compound, symmetry, case, functional, remark, highest Γ-point phonon frequency [cm^-1], measured
calcite-type zinc carbonate, -, -, PET-MAD-S 1.6 (machine-learned potential), without LO-TO splitting, 1390, "highest zone-centre phonon = 1408 cm⁻¹ (powder, Raman)"
Mg3AsH3, Pm-3m, -, GGA-PBEsol, without LO-TO splitting, 601, -
SrMgTe2, P4/mmm, -, MACE-MPA-0 (machine-learned potential), without LO-TO splitting, 159, -
YAu2Tl, Fm-3m, -, r²SCAN, without LO-TO splitting, 123, -
cubic perovskite cesium strontium fluoride, -, -, GGA-PBEsol, without LO-TO splitting, 348, -
ordered Ge0.2Si0.8C, P3m1, -, GFN1-xTB (tight binding), without LO-TO splitting, 768, -
LaYO3, P-3m1, -, MACE-MPA-0 (machine-learned potential), without LO-TO splitting, 554, -
Hf2ZrS6, R-3, (0001) plane strained biaxially by +2%, PBE+D3(BJ), without LO-TO splitting, 319, -
In2GaAlO6, P-6m2, -, GGA-PBEsol, without LO-TO splitting, 717, -
TeSe, P3221, (0001) plane strained biaxially by +1.6%, PET-OMat-S+D3(BJ) (machine-learned potential), without LO-TO splitting, 179, -
PtPdSi2, P21/m, -, SevenNet-l3i5 (machine-learned potential), without LO-TO splitting, 362, -
ordered Ge0.75Si0.25, P63mc, -, PET-OMat-S (machine-learned potential), without LO-TO splitting, 382, -
hexagonal hafnium diboride, -, under uniaxial strain of +3% in the [0001] direction, PET-OMat-S (machine-learned potential), without LO-TO splitting, 811, -
ordered Hf0.5Ti0.5C, Cmmm, -, PET-MAD-S 1.6 (machine-learned potential), without LO-TO splitting, 652, -
Al3AsSb2, P3m1, -, DFT-LDA, without LO-TO splitting, 362, -
β-gallium(II) sulfide, P63/mmc, (0001) plane strained biaxially by +1%, PBE+D3(BJ), without LO-TO splitting, 362, "unstrained GaS (hexagonal layered, P63/mmc): highest zone-centre phonon = 360 cm⁻¹ (300 K, Raman spectroscopy)"